Experimentally, Y2O3 (C2/m) has a density of 5.43 g/cm³ (monoclinic). Experimentally, Y2O3 (Ia-3) has a cohesive energy of 7.257 eV per atom (heats of formation). Within r2SCAN+rVV10, monoclinic yttrium(III) oxide (C2/m, No. 12) is found to have a calculated density of 5.50 g/cm^3, an E_compound − E_competing phases of 22 meV per atom and an atomisation energy per atom of 7.35 eV per atom. Within HSE06, ordered Cs0.5Rb0.5Au (Fm-3m, No. 225) is found to have a theoretical Eg (direct) of 1.83 eV. Within r2SCAN+U, BeCo4O5 (I-4m2, No. 119) is found to have an E_form of -1.52 eV per atom. Within r2SCAN+rVV10, BaBr4Rb2 (I-42d, No. 122) is found to have a total magnetic moment per atom of 0.00 μ_B/atom. Within r2SCAN+U, Br4CsMn (R-3, No. 148) is found to have a V/N of 35.4 A^3/atom. Within PBEsol, europous sulfate (Pnma, No. 62) is found to have a PBEsol energy gap between non-f states at the valency found in the Hubbard-I limit of 5.9 eV. CsMo3Se3 (P63/m, No. 176) was studied in HSE06, where its E_form equals -0.85 eV per atom. Within r2SCAN, AlFeO5P (C2/m, No. 12) is found to have a total magnetic moment per atom of 0.00 μ_B/atom. Experiment gives Ca2Al2O5 (Ima2) a density of 3480 kg/m³, or 3.48 g/cm³ (orthorhombic, prepared at 2500 MPa, X-ray density). Ca2Al2O5 (Ima2) was studied in r2SCAN, where its calculated density equals 3.50 g/cm^3 and its atomisation energy per atom equals 6.15 eV per atom. NbBe2 (Fd-3m) was studied in PBE, where its elastic shear modulus equals 104 GPa and its elastic modulus equals 254 GPa. FeRuBr6 (C2/m) was studied in PBE+U, where its E_form equals -0.42 eV per atom. AsFeTi (P4/nmm, No. 129) was studied in r2SCAN+rVV10, where its calculated density equals 6.97 g/cm^3, its E_compound − E_competing phases equals 18 meV per atom, its atomisation energy per atom equals 5.00 eV per atom and its N(EF) equals 0.26 per eV per atom. Within r2SCAN+rVV10, barium dimolybdate (I4/mmm, No. 139) is found to have a total magnetic moment per atom of 0.00 μ_B/atom. Within r2SCAN, Ge2Li4N6Sr3 (C2/m, No. 12) is found to have an E_form of -0.69 eV per atom. Experiment gives PbF2 (Fm-3m) a volume of 17.46 Å³/atom (diffraction). lead difluoride (P31m, No. 157) was studied in HSE06, where its V/N equals 16.1 A^3/atom. CsKTe3 (Pmmm, No. 47) was studied in PBE, where its calculated density equals 4.36 g/cm^3 and its atomisation energy per atom equals 2.49 eV per atom. CsNaNiP2 (Cmcm, No. 63) was studied in r2SCAN, where its V/N equals 23.9 A^3/atom. Within r2SCAN+U, CrO6V2 (P42nm, No. 102) is found to have a max. atomic moment of 2.29 μB, a saturation magnetization of 0.53 T and an energy advantage of parallel spin alignment over the best alternative arrangement of 5 meV per magnetic atom. HoGaO3 (Cmcm) was studied in r2SCAN, where its E_form equals -2.95 eV per atom. Within r2SCAN, CeCuRh (Pnma, No. 62) (remark: the magnetic order is undecided) is found to have a max. atomic moment of 0.31 μB, a saturation magnetization of 0.07 T, a magnitude of the spin polarization at the Fermi level of 33 % and an energy advantage of parallel spin alignment over the best alternative arrangement of 3 meV per magnetic atom. CeFe2P2 (I4/mmm) was studied in r2SCAN, where its elastic shear modulus equals 88 GPa and its elastic modulus equals 198 GPa. Within r2SCAN+U, LiMn3O6 (Pmn21, No. 31) is found to have a total magnetic moment per atom of 1.00 μ_B/atom. Within r2SCAN, B4LaLiRh4 (F222, No. 22) is found to have a calculated density of 6.97 g/cm^3, an E_compound − E_competing phases of 45 meV per atom, an atomisation energy per atom of 5.81 eV per atom and a N(EF) of 0.19 per eV per atom. PdSbZr (Pnma, No. 62) was studied in r2SCAN+rVV10, where its total magnetic moment per atom equals 0.00 μ_B/atom.